[r2SCANh] sulvanite copper niobium sulfide: cell volume per atom = 21 Å3/atom [lab value: volume 20.80 Å³/atom (294 K, diffraction)]
[DFT (PBEsol)] VCrPt2 (P4/mmm): cell volume per atom = 14 Å3/atom
[DFT (r2SCAN)] LaHfSbO6 (P-6c2): cell volume per atom = 14 Å3/atom
[hybrid DFT (HSE06)] Zn2FeO3 (Cmc21): cell volume per atom = 12 Å3/atom
[rev-vdW-DF2] ScBC (P63/mmc): cell volume per atom = 9 Å3/atom
[DFT (r2SCAN)] KNaCaSn (P4/nmm): cell volume per atom = 31 Å3/atom
[DFT (PBE)] Nd2O2Te (I4/mmm): cell volume per atom = 22 Å3/atom [lab value: volume 20.75 Å³/atom (diffraction)]
[DFT (PBEsol)] Ra2SrTeO6 (I4/m): cell volume per atom = 16 Å3/atom